Calculated properties

La4RhIn(001) slab in #15, 5.6 Å thick layer; HSE06; computed bandgap energy: 0.00 eV
RuWPt4Al8 in #12; PBEsol; computed bandgap energy: 0.00 eV
RuInO4(001) slab in #13, 10.4 Å thick layer; HSEsol (remark: not the ground state); computed bandgap energy: 1.59 eV
SnP2O6F2 in #147; HSE06+D3; computed bandgap energy: 6.66 eV
ZrNbSb in I4/mmm, (001) surface, 14.9 Å film; mBEEF; computed bandgap energy: 0.00 eV
MgGa2Te4 in I-42m, (101) surface, 5.4 Å film; HISS; computed bandgap energy: 2.25 eV
Nb2W5 in R-3m, (0001) surface, 19.3 Å film; PBEsol; computed bandgap energy: 0.00 eV
TaTi4C5(001) slab in #87, 8.7 Å thick layer; HSE06; computed bandgap energy: 0.00 eV
zirconium diselenide (ZrSe2) in #186, two-dimensional crystal, number of layers: 3; LDA (remark: doubtful: the gap is so narrow that the bands may be crossed or inverted); computed bandgap energy: 0.07 eV; vs measured: ZrSe2 (P-3m1): band gap 1.1 eV (film, doped, 1 layer, 300 K, ARPES)
Y3PdAl3Si2, (10-10) film, about 12 Å thick (on the ordered crystal's own axes); HSE06; computed bandgap energy: 0.00 eV
ordered PtS0.75Se1.25 in #8; HISS; computed bandgap energy: 0.68 eV
La5CoSn in P4/mmm; SG4; computed bandgap energy: 0.00 eV
AuAsO3(100) slab in #12, 9.7 Å thick layer; HSE06; computed bandgap energy: 0.89 eV
YPd2Sn2 in P4/nmm; SG4; computed bandgap energy: 0.00 eV
PdIn2(010) slab in #70, 7.4 Å thick layer; HSE06; computed bandgap energy: 0.00 eV
V12IrRh3 in #202; r²SCAN; computed bandgap energy: 0.00 eV
Sc4IrAu2In in C2/m; PBEsol; computed bandgap energy: 0.00 eV
Hf4Zr2FeAs2 in Amm2; PBEsol; computed bandgap energy: 0.00 eV
FeZn2Ga6 in #189; r²SCAN; computed bandgap energy: 0.00 eV
Cu2SiSSe2 in Cmc21; r2SCAN0; computed bandgap energy: 2.94 eV
LaZn4Ga2 in #10; SOGGA; computed bandgap energy: 0.00 eV
Nb2WSi2(100) slab in #127, 13.1 Å thick layer; HSE06; computed bandgap energy: 0.00 eV
Au3Al2(10-11) slab in #166, 10.5 Å thick layer; HISS; computed bandgap energy: 0.00 eV
Th2NSbO(100) slab in #119, 10.0 Å thick layer; HSE06; computed bandgap energy: 0.00 eV
SrCu2Si2(100) slab in #139, 4.1 Å thick layer; HSE06; computed bandgap energy: 0.00 eV
CoPd(11-20) slab in #187, 6.6 Å thick layer; HSE12s; computed bandgap energy: 0.00 eV; vs measured: bulk Pd0.5Co0.5 (alloy): band gap 0 eV (metallic, no gap)
vanadium oxydibromide (VOBr2) in #71, two-dimensional crystal, 1L; HSE06+D3(BJ); computed bandgap energy: 1.05 eV
ordered Ta1.5Nb0.5Mn, (110) slab, ~9 Å thick ({110} of the parent cubic lattice), outermost Mn replaced by Co; PBEsol; computed bandgap energy: 0.00 eV
α2-trititanium aluminide(10-11) slab, 10.1 Å thick layer; r2SCAN+D3(BJ)-ATM; computed bandgap energy: 0.00 eV; vs measured: bulk Ti3Al (P63/mmc): band gap 0 eV (metallic, no gap)
TiTa4Mo5(110) slab in #123, 9.0 Å thick layer; HSE06; computed bandgap energy: 0.00 eV
Nb2VC2 in C2/m, (001) surface, 5.5 Å film; PBEsol; computed bandgap energy: 0.00 eV
LiH3Si2O6 in #43; HSE06; computed bandgap energy: 7.21 eV